Computed values

[GGA-PBEsol] Rb3Al2GaBi3H3 (R3), +2% uniaxial strain along [1-100]: volume = 27.5 Å³ per atom
[HSE06] SnGe5Se5Te (P3m1), at 1 GPa: change in volume = -2.788 %
[vdW-DF-C09] Cd5ZnSe2Te4 (P3m1): calculated smallest direct gap = 0.309 eV
[HSE06] GaO (Imm2), -0.5% uniaxial strain along [010]: calculated smallest direct gap = 2.845 eV
[AM05] Ta2W2MoN5 (P3m1): volume = 10.2 Å³ per atom
[HSE12s] Al4SbBi3 (P-43m) (remark: without LO-TO splitting): highest zone-center phonon = 331 cm⁻¹
[r²SCAN] Li3AgI4 (I-42m): static dielectric constant = 5.2
[GGA-PBEsol] Ta4WC2N3 (P3m1): density of states within about 0.2 eV of the Fermi level = 0.272 states/eV per atom, shear modulus (Hill average) = 236.0 GPa, Young's modulus (Hill average) = 579.6 GPa, elastic constant C11 = 640.4 GPa, elastic constant C12 = 228.6 GPa, elastic constant C13 = 150.0 GPa
[PET-OMat-S (machine-learned potential)] high-pressure clinoenstatite (MgSiO3) (C2/c), -2.25% biaxial strain in the (001) plane: volume = 10.1 Å³ per atom; vs measured: unstrained MgSiO3 (Pbca): volume 10.42 Å³/atom (diffraction)
[HSE06] GaAl2P3 (Imm2), -1% uniaxial strain along [100]: calculated band gap = 2.22 eV
[SCAN+rVV10] HgO (P6_3mc) (remark: doubtful: this method may have relaxed the cell to another structure than the given one): volume = 16.8 Å³ per atom; vs measured: HgO (Imm2): volume 16.13 Å³/atom (diffraction)
[PET-OMat-S (machine-learned potential)] ordered Mg0.5Cd0.25Zn0.25O (R-3m), at 15 GPa: volume = 9.9 Å³ per atom
[LDA] Si2Ge3C (Imm2), at 20 GPa (remark: without LO-TO splitting): highest zone-center phonon = 759 cm⁻¹
[GGA-PBEsol] TiNbWAl9 (Fmm2): formation energy = -0.34 eV per atom
[GGA-PBEsol] Mg2NbPd3 (P4/mmm): lowest optical phonon at the zone centre (negative if imaginary) = 83.68 cm⁻¹
[HSE03] RbScSnBr6 (P312): calculated band gap = 3.48 eV
[r²SCAN] PtCu (P4mm): phonon-limited resistivity at 300 K = 6.0 μΩ cm
[HSEsol] Zr2VB4 (Immm): volume = 10.7 Å³ per atom
[HSE06+BSE] Ba2ScAgO4 (P4/mmm): binding energy of the lowest direct exciton = 0.647 eV, refractive index at 589 nm with excitons = 2.312
[HSE06] Sr2AgAuO4 (C2/m): volume = 15.7 Å³ per atom
[r²SCAN] Pd2P (Fm-3m): density of states within about 0.2 eV of the Fermi level = 0.638 states/eV per atom, mean Fermi velocity = 6.165 10⁵ m/s, Drude plasma energy (mean over directions) = 6.779 eV, resistivity times mean free path, ρλ (mean over directions) = 7.221 10⁻¹⁶ Ω m²
[r²SCAN] CuSbSiTe4 (I-4): volume = 33.5 Å³ per atom
[TASK] KRhSe2 (R3m): electron effective mass = 0.48 electron masses
[GGA-PBEsol] LaSc2S3 (P-3m1): density of states within about 0.2 eV of the Fermi level = 0.504 states/eV per atom, shear modulus (Hill average) = 53.58 GPa, Young's modulus (Hill average) = 136.4 GPa, elastic constant C11 = 161.2 GPa, elastic constant C12 = 52.03 GPa, elastic constant C13 = 81.67 GPa